{"compound": "AuCuGa2O4", "space_group": "#187", "system": "platinum dopant on a copper site (PtCu), 1-in-4 replacement", "method": "HSE12s", "remark": "doubtful", "computed maximum gap around the Fermi energy [eV]": 0.421}
{"compound": "RbLiBr2", "space_group": "#71", "method": "DFT (PBEsol)", "computed maximum gap around the Fermi energy [eV]": 4.149, "computed gap between the highest occupied and lowest unoccupied levels [eV]": 4.149}
{"compound": "α-cristobalite SiO2", "space_group": "P41212", "system": "Ir substituting for Si, 1 in 8", "method": "DFT (PBEsol)", "remark": "doubtful", "computed maximum gap around the Fermi energy [eV]": 2.745, "experiment": "undoped SiO2 (amorphous, fused silica): band gap 9.0 eV (298 K)"}
{"compound": "Cd3Hg2Se5", "space_group": "#8", "system": "antimony dopant on a selenium site (SbSe) (site 3 of 5), 1-in-15 replacement", "method": "HSE06 hybrid DFT", "computed maximum gap around the Fermi energy [eV]": 0.522, "computed gap between the highest occupied and lowest unoccupied levels [eV]": 0.000}
{"compound": "Mg2Zn5Te7", "space_group": "Imm2", "method": "HSE06 hybrid DFT", "computed maximum gap around the Fermi energy [eV]": 2.431, "computed gap between the highest occupied and lowest unoccupied levels [eV]": 2.431}
{"compound": "AlNbO4", "space_group": "#13", "system": "magnesium dopant on an aluminum site (MgAl), 1-in-8 replacement", "method": "DFT (PBEsol)", "remark": "doubtful: the moment doesn't fit the electron count, so bands are partly filled on this k-mesh", "computed maximum gap around the Fermi energy [eV]": 3.292, "computed gap between the highest occupied and lowest unoccupied levels [eV]": 0.000}
{"compound": "In2Al3P2Sb3", "space_group": "#8", "method": "HSE12", "computed maximum gap around the Fermi energy [eV]": 0.643, "computed gap between the highest occupied and lowest unoccupied levels [eV]": 0.643}
{"compound": "Pb6SnS3Se4", "space_group": "P1", "system": "neutral S-on-Pb antisite (site 1 of 6), 28-atom cell", "method": "HSE12s", "computed maximum gap around the Fermi energy [eV]": 0.495, "computed gap between the highest occupied and lowest unoccupied levels [eV]": 0.495}
{"compound": "CuAlTe2", "space_group": "I-42d", "method": "DD-RSH-CAM", "computed maximum gap around the Fermi energy [eV]": 2.323, "computed gap between the highest occupied and lowest unoccupied levels [eV]": 2.323, "experiment": "band gap 2.06 eV"}
{"compound": "MnNiF6", "space_group": "#148", "method": "HSE06 hybrid DFT", "computed maximum gap around the Fermi energy [eV]": 3.563, "computed gap between the highest occupied and lowest unoccupied levels [eV]": 3.563, "maximum site-projected spin moment [μ_B]": 2.946}
{"compound": "Cs2PoBr6", "space_group": "Fm-3m", "method": "HSE06 hybrid DFT", "computed maximum gap around the Fermi energy [eV]": 3.336, "computed gap between the highest occupied and lowest unoccupied levels [eV]": 3.336}
{"compound": "BeV2O6", "space_group": "#5", "system": "neutral vacancy on the oxygen sublattice (v_O) (site 1 of 3), 36 atoms/cell", "method": "r2SCAN meta-GGA", "remark": "doubtful", "computed maximum gap around the Fermi energy [eV]": 1.333}
{"compound": "In2CrAlO6", "space_group": "#146", "method": "DFT (PBEsol)", "computed maximum gap around the Fermi energy [eV]": 1.291, "computed gap between the highest occupied and lowest unoccupied levels [eV]": 0.668}
{"compound": "Na2AcSbTe4", "space_group": "#10", "system": "phosphorus dopant on a tellurium site (PTe) (next to 2 Ac, 3 Na and 1 Sb), 1-in-16 replacement", "method": "HSE06 hybrid DFT", "remark": "doubtful: the cells may differ in a second way, such as a distortion that only some of them made, so their differences needn't come from the stated change", "computed maximum gap around the Fermi energy [eV]": 1.480}
{"compound": "CdI2-type SiS2", "space_group": "#164", "system": "iron dopant on a silicon site (FeSi), 1-in-9 replacement", "method": "PBEsol+SOC", "remark": "doubtful", "computed maximum gap around the Fermi energy [eV]": 0.719}
{"compound": "SrSn2Te3", "space_group": "#12", "method": "DFT (PBEsol)", "computed maximum gap around the Fermi energy [eV]": 0.672, "computed gap between the highest occupied and lowest unoccupied levels [eV]": 0.672}
{"compound": "Ga8Se3S5", "space_group": "#156", "system": "neutral vacancy on the sulfur sublattice (VS) (site 3 of 5), 48 atoms/cell", "method": "TASK", "computed maximum gap around the Fermi energy [eV]": 1.119, "computed gap between the highest occupied and lowest unoccupied levels [eV]": 1.119}
{"compound": "delafossite CuGaO2", "space_group": "#166", "system": "phosphorus dopant on a gallium site (PGa), with 14.3% phosphorus", "method": "HSE06 hybrid DFT", "computed maximum gap around the Fermi energy [eV]": 2.441, "computed gap between the highest occupied and lowest unoccupied levels [eV]": 2.441, "experiment": "undoped CuGaO2 (R-3m): band gap 2.55 eV (powder, optical absorption)"}
{"compound": "LiScAuAl", "space_group": "F-43m", "system": "Yb substituting for Sc, 1 in 8", "method": "HSE06 hybrid DFT", "remark": "4f levels left out", "computed maximum gap around the Fermi energy [eV]": 0.566, "computed gap between the highest occupied and lowest unoccupied levels [eV]": 0.000}
{"compound": "Pb2HfTiO6", "space_group": "#2", "system": "nitrogen dopant on an oxygen site (NO) (site 6 of 6), 1-in-24 replacement", "method": "CAM-B3LYP", "computed maximum gap around the Fermi energy [eV]": 5.128, "computed gap between the highest occupied and lowest unoccupied levels [eV]": 5.128, "net spin magnetisation per cell [μ_B]": 1, "maximum site-projected spin moment [μ_B]": 0.560}
{"compound": "AlSCl", "space_group": "P21/m", "system": "neutral H interstitial, 48-atom cell", "method": "LAK", "computed maximum gap around the Fermi energy [eV]": 3.032, "computed gap between the highest occupied and lowest unoccupied levels [eV]": 1.374}
{"compound": "lithium niobate-type MgTiO3", "system": "iridium dopant on a magnesium site (IrMg), 1-in-8 replacement", "method": "r2SCAN+rVV10", "computed maximum gap around the Fermi energy [eV]": 2.032, "computed gap between the highest occupied and lowest unoccupied levels [eV]": 0.000, "experiment": "undoped MgTiO3 (R-3): band gap 3.7 eV (298 K)"}
{"compound": "MgMnBi2S4Cl2", "space_group": "#12", "system": "neutral vacancy on the bismuth sublattice (VBi), 30 atoms/cell", "method": "DD-RSH-CAM", "remark": "not the ground state", "computed maximum gap around the Fermi energy [eV]": 1.405, "computed gap between the highest occupied and lowest unoccupied levels [eV]": 0.000, "net spin magnetisation per cell [μ_B]": 12, "maximum site-projected spin moment [μ_B]": 4.485}
{"compound": "orthorhombic Bi2SiO5", "space_group": "#36", "system": "germanium dopant on a silicon site (GeSi), 1-in-4 replacement", "method": "r2SCAN0", "computed maximum gap around the Fermi energy [eV]": 5.127, "computed gap between the highest occupied and lowest unoccupied levels [eV]": 5.127}
{"compound": "Cs3H2Br", "space_group": "P-3m1", "system": "neutral H vacancy, 24-atom cell", "method": "DD-r2SCANH", "computed maximum gap around the Fermi energy [eV]": 2.826, "computed gap between the highest occupied and lowest unoccupied levels [eV]": 2.069, "net spin magnetisation per cell [μ_B]": 1, "maximum site-projected spin moment [μ_B]": 0.016}
{"compound": "Ba2H3I", "space_group": "P-3m1", "method": "HSE06 hybrid DFT", "computed maximum gap around the Fermi energy [eV]": 3.170, "computed gap between the highest occupied and lowest unoccupied levels [eV]": 3.170}
{"compound": "Cd2HgTe3", "space_group": "#5", "system": "vanadium dopant on a cadmium site, with 12.5% vanadium", "method": "HSE06 hybrid DFT", "computed maximum gap around the Fermi energy [eV]": 1.210, "computed gap between the highest occupied and lowest unoccupied levels [eV]": 1.210, "net spin magnetisation per cell [μ_B]": 3, "maximum site-projected spin moment [μ_B]": 2.618}
{"compound": "ZnBi2F12", "system": "sheet", "method": "HISS", "computed maximum gap around the Fermi energy [eV]": 5.847, "computed gap between the highest occupied and lowest unoccupied levels [eV]": 5.847}
{"compound": "RbPO2H2", "space_group": "#62", "method": "N12", "computed maximum gap around the Fermi energy [eV]": 5.451, "computed gap between the highest occupied and lowest unoccupied levels [eV]": 5.451}
{"compound": "BaSrBiAt", "space_group": "#160", "system": "neutral barium-on-strontium antisite defect (BaSr), 28 atoms/cell", "method": "HSE06 hybrid DFT", "computed maximum gap around the Fermi energy [eV]": 1.445, "computed gap between the highest occupied and lowest unoccupied levels [eV]": 1.445}
{"compound": "B4PAs2Sb", "space_group": "R3m", "system": "neutral B-on-Sb antisite, 32-atom cell", "method": "HSE06 hybrid DFT", "computed maximum gap around the Fermi energy [eV]": 0.658, "computed gap between the highest occupied and lowest unoccupied levels [eV]": 0.000}
{"compound": "Cu3PS4", "space_group": "#31", "system": "iodine dopant on a sulfur site (IS) (site 2 of 3), 1-in-16 replacement", "method": "HSE06 hybrid DFT", "computed maximum gap around the Fermi energy [eV]": 0.795, "computed gap between the highest occupied and lowest unoccupied levels [eV]": 0.795, "net spin magnetisation per cell [μ_B]": 1, "maximum site-projected spin moment [μ_B]": 0.215}